Computed values

r2SCAN meta-GGA run on thortveitite-type Sc₂Ge₂O₇ in #12, -1.5% (100) biaxial strain finished: strain energy Es = 3.562 meV/atom, mean biaxial stress (tension positive) = -3.048 GPa
PET-OMat-S (machine-learned potential) run on Li3TbBi2 in P-3m1 finished: mean atomic volume = 23.0 Å^3/atom; vs measured: volume = 22.48 Å³/atom (200 K, diffraction)
PET-OMAD-S (machine-learned potential) run on Sc5Al2N7 in R-3m finished: formation energy = -1.84 eV/atom
rev-vdW-DF2 run on CsRbLi2Hg2Te4 in Cmm2 finished: enthalpy of mixing ΔH_mix from the Cmme end members CsLiHgTe₂ and RbLiHgTe₂ = 1.826 meV/atom
r2SCAN+D3(BJ) run on LaBi2O4Br in P4/mmm finished: mean atomic volume = 18.2 Å^3/atom
HSE06 hybrid DFT run on Pd₂AgAl in #123 finished: lowest zone-center optical phonon frequency (negative if imaginary) = 101.3 cm^-1
DFT (PBEsol) run on ordered AlP₀.₄As₀.₄Sb₀.₂ in #44 finished: B0 = 73 GPa
TPSS run on Tl₂H₂I₃Br in #42 finished: enthalpy of mixing ΔH_mix from the I4/mcm end members TlHBr₂ and TlHI₂ = 0.328 meV/atom
N12 run on CdY₂Ag in #225 finished: DOS within ~0.2 eV of EF = 0.889 states/eV per atom, mean Fermi velocity ⟨vF⟩ = 3.580 10⁵ m/s, polycrystalline shear modulus in the Voigt-Reuss-Hill approximation = 27.19 GPa, Young's modulus E in the Hill approximation = 71.68 GPa, stiffness matrix element C11 = 86.95 GPa, stiffness matrix element C12 = 55.00 GPa
DFT (PBEsol) run on ordered SnSe₀.₅Te₀.₅ in #25 finished: mean atomic volume = 29.0 Å^3/atom
r2SCAN meta-GGA run on ordered Mg₀.₂₅Cd₀.₇₅F₂ in #71 finished: calculated smallest direct gap = 4.333 eV
PET-OMAD-S (machine-learned potential) run on B2 NiAl in #221, shear strain of +2.25% between the [001] and [110] directions (remark: without LO-TO splitting) finished: maximum zone-center phonon frequency (no LO-TO splitting) = 314 cm^-1
r2SCAN meta-GGA run on Cs3TaSe2Po2 in Fmm2 finished: lowest zone-center optical phonon frequency (negative if imaginary) = 25.85 cm^-1, mean high-frequency relative permittivity = 4.038, static refractive index n(0) averaged over directions = 2.010
HSE06 hybrid DFT run on ZrVW in Imma finished: DOS within ~0.2 eV of EF = 1.017 states/eV per atom
r2SCAN+rVV10 run on Sc2RhPt in P4/mmm finished: formation energy = -1.19 eV/atom
r2SCAN+rVV10 run on W2SO5 in P4mm, +0.5% biaxial strain in the (110) plane (remark: doubtful: it relaxed to a cell whose proportions differ from the given one's by over 8%) finished: mean atomic volume = 17.6 Å^3/atom
r2SCAN meta-GGA run on Bi₂SiO₅ in #36, uniaxial [100] strain of -3%, laterally clamped finished: mean NN distance = 1.892 Å, minimum distance from Si to its nearest neighbors = 1.601 Å, maximum distance from Si to its first-shell neighbors = 1.663 Å
SevenNet-0 (machine-learned potential) run on B₃GaN₄ in #156 finished: mean atomic volume = 7.2 Å^3/atom
DFT (PBEsol) run on GaAlIn2NAs3 in Pmm2 finished: formation energy = -0.13 eV/atom
DFT (PBEsol) run on ordered Rb₀.₅Na₀.₅AgSe in #164, same cell size and shape as KNaAg₂Se₂ (remark: doubtful: the gap is so narrow that the bands may be crossed or inverted) finished: calculated band gap = 0.03 eV
r2SCAN meta-GGA run on ZnGeN₂ in #166, -1% (101̄0) biaxial strain finished: mean atomic volume = 9.4 Å^3/atom; vs measured: unstrained ZnGeN2 (Pna21): volume = 11.40 Å³/atom (diffraction)
r2SCAN meta-GGA run on ordered Sc₀.₄In₀.₄Al₀.₂N in #160, at p = 4 GPa finished: volumetric change = -1.808 %
PBEsol on HSE06 bands + SOC run on ordered Ge₀.₁₂₅Si₀.₈₇₅ in #25, uniaxial strain ∥ [001]: +3% (remark: doubtful) finished: spherically averaged electron mobility μn (300 K) = 698.1 cm²/Vs, longitudinal electron mobility (parallel to stress, 300 K) = 1041 cm²/Vs, average electron mobility perpendicular to the stress at 300 K = 526.5 cm²/Vs, μp at 300 K (isotropic average) = 1850 cm²/Vs, μh along the stress axis at 300 K = 1791 cm²/Vs, average μh normal to the stress axis at 300 K = 1880 cm²/Vs
DD-r2SCANH run on Rh2O3(II)-type Ga₂O₃ finished: calculated band gap = 5.35 eV; vs measured: Ga2O3 (β, C2/m): band gap = 4.8 eV (298 K)